Simulation summary

At the PBEsol level, the lanthanum aluminum gallium oxide La₂AlGaO₆ [R3̄, rhombohedral] shows a calculated E_gap of 4.3 eV.

At the PBEsol0 level, Si₃H [P3̄m1, trigonal] (+1% biaxial strain in the (0001) plane) shows a calculated E_gap of 2.2 eV.

According to SCAN, the lithium zinc tin sulfide Li₂ZnSnS₄ [Pmn2₁, orthorhombic] has a calculated lowest direct band-gap energy E_dir of 2.200 eV. When Li2ZnSnS4 (Pc) is measured, the band gap is 2.87 eV (powder, diffuse reflectance).

According to PBEsol, a sheet of ZrHf₃Se₇Te (+1.2% biaxial strain in its plane) has an average nearest-neighbor distance of 2.676 Å, a thickness t measured between outermost atomic centres of 3.440 Å, a min. Hf–1NN distance of 2.646 Å and a distance from Hf to its farthest first-shell neighbor of 2.894 Å.

According to LDA, a sheet of PtSSe (+4.8% biaxial strain in its plane) has a calculated E_gap of 1.1 eV.

At the PBE level, WMnP2Br2 [P-6m2] shows a near-Fermi-level density of states (DOS, window half-width ≈ 0.2 eV) of 0.365 states/eV per atom, an electron spin polarization in an energy window around E_F of -33.73 % and a maximum local spin moment of 4.777 μ_B.

According to PBEsol, the barium lead tin oxide BaPbSn₂O₆ [P4/mmm, tetragonal] (-0.5% uniaxial strain along [100]) has a calculated E_gap of 1.1 eV.

According to PBE, Cr3CAs [Cmcm] has a magnetic moment per atom of 0.0 Bohr magnetons per atom.

At the PBE level, intermetallic RuCo₁₁ [Pmm2, orthorhombic] (-1% biaxial strain in the (001) plane) shows a volume per atom of 11 Å^3/atom.

According to LAK, a sheet of MnBiSbSe4 (remark: doubtful) has an electron affinity of 4.0 eV.

According to WC, cubic KBH₄ [F4̄3m, cubic] (+2% uniaxial strain along [110]) has a volume per atom of 12 Å^3/atom. Experiment gives unstrained KBH4 (P42/nmc) a volume of 12.01 Å³/atom (diffraction).

According to LDA, AlScB₂N₄ [P3m1, trigonal] has a near-Fermi-level density of states (DOS, window half-width ≈ 0.2 eV) of 0.440 states/eV per atom.

At the rSCAN level, ordered Ba₀.₇₅Sr₀.₂₅Si₂ [Cmmm, orthorhombic] shows a near-Fermi-level density of states (DOS, window half-width ≈ 0.4 eV) of 0.503 states/eV per atom.

According to rVV10, AlBCTe [P3m1, trigonal] (remark: without LO-TO splitting) has a top zone-centre optical mode of 912 cm^-1.

At the PBE level, Ni3Au3Sn2 [Pm] (-0.5% biaxial strain in the (001) plane) (remark: doubtful: the average over energy may be far from the value at the Fermi level itself, and can even change the other way) shows a near-Fermi-level density of states (DOS, window half-width ≈ 0.2 eV) of 0.571 states/eV per atom.

At the GLLB-SC level, the aluminum scandium tantalum oxide AlScTa₂O₈ [P2, monoclinic] shows a calculated E_gap of 6.3 eV.

According to PBE+U, rutile WO₂ [P4₂/mnm, tetragonal] has a near-Fermi-level density of states (DOS, window half-width ≈ 0.2 eV) of 0.266 states/eV per atom.

According to SevenNet-0 (machine-learned potential), wurtzite GaAs has a polycrystalline transverse sound velocity of 2.308 km/s and a θ_D from elastic constants of 266.8 K. As measured, GaAs (F-43m) has a transverse speed of sound of 3.35 km/s (300 K). As measured, GaAs (cubic, F-43m) has a Debye temperature of 344 K.

According to PBE, CaLaAlO4 [I4mm] (+1% biaxial strain in the (110) plane) has a volume per atom of 12 Å^3/atom.

At the rSCAN level, the indium gallium aluminum oxide In₂GaAlO₆ [P6̄m2, hexagonal] (-0.5% biaxial strain in the (0001) plane) shows a calculated lowest direct band-gap energy E_dir of 2.498 eV.

According to PBE+rVV10L+U, Na5Cl3Br2 [Immm] (on the lattice of Ag5Cl3Br2) has a direction-averaged hole mass m_h (harmonic mean) of 1.166 mₑ.

At the HSE06@PBE level, Ruddlesden-Popper HfSr₂O₄ [I4/mmm, tetragonal] shows a calculated lowest direct band-gap energy E_dir of 5.667 eV.

At the PBE level, HfIr2NiSi4 [Pm] (-1.6% biaxial strain in the (010) plane) shows a near-Fermi-level density of states (DOS, window half-width ≈ 0.2 eV) of 0.498 states/eV per atom, an E_strain of 4.974 meV per atom and a mean in-plane normal stress in the tension-positive convention of -3.421 GPa.

According to r²SCAN, the indium scandium aluminum nitride InScAl₂N₄ [Cm, monoclinic] has a direction-averaged hole mass m_h (harmonic mean) of 1.317 mₑ.